First-principles data

formula, symmetry, case, functional, remark, volume [Å³ per atom], experimental value
Cu2SSe, P3m1, -, WC, -, 19, -
Pb2ZrSnO6, #160, -2.25% [0001] uniaxial strain, PBE, -, 15, -
Zn6Te5Se, #157, -, PBEsol, -, 27, -
FeCo4O5, #2, -, PBE+U, -, 10, -
BeCd4Se2Te3, #8, -2% [001] uniaxial strain, r²SCAN, -, 30, -
LaYS3 (lanthanum yttrium sulfide), #156, -0.5% [11-20] uniaxial strain, MACE-MPA-0+D3(BJ) (machine-learned potential), -, 24, -
BCT-zinc oxide, -, -, PBE, -, 13, "ZnO (P63mc): volume 11.90 Å³/atom (298 K, diffraction)"
TlHg3, Pm-3m, -, PBEsol, -, 25, volume 24.72 Å³/atom (diffraction)
Sr2SnTiO6, #123, external pressure of 12 GPa, PET-OMat-S (machine-learned potential), -, 12, -
TaNbC2, #123, (110)-plane biaxial strain: -1%, PBEsol, -, 11, -
Ru2Co3Cu5, #187, (10-10)-plane biaxial strain: -1%, PBE, -, 12, -
GaAl2AsSb2, #156, -, LDA, -, 26, -
ZrSi (zirconium monosilicide), #65, -, PBE, -, 18, ZrSi (Cmcm): volume 17.49 Å³/atom (diffraction)
Na2NiO2, #139, -, PET-OMat-S (machine-learned potential), not the ground state, 14, Na2NiO2 (Cmc21): volume 11.84 Å³/atom (diffraction)
YTaBr7Cl, #1, -, PBE+D3(BJ), -, 32, -
bcc titanium, -, -, EAM (force field), -, 18, "volume 17.68 Å³/atom (298 K, diffraction)"